Computed values

At the r2SCAN level, Ba2Pd3O4Br2 in I4/mmm (remark: the magnetic order is undecided) shows a max. atomic moment of 0.07 μB, a magnetisation μ0M of 0.02 T, a spin polarization ratio at the Fermi energy (absolute value) of 44 % and a min(E_non-FM) − EFM of 1 meV per magnetic atom.
At the r2SCAN level, BiFeO3 in Pcca shows a max. atomic moment of 3.60 μB, a magnetisation μ0M of 0.00 T and a min(E_non-FM) − EFM of -249 meV per magnetic atom. Measurements on BiFeO3 (R3c) find a saturation magnetisation of 0.0146 T (nanostructure, 300 K, weak ferromagnetism, nanocrystalline film, from hysteresis loop). Measurements on BiFeO3 (rhombohedrally distorted perovskite, R3c) find an ordered moment of 4.11 μB (single crystal, for Fe).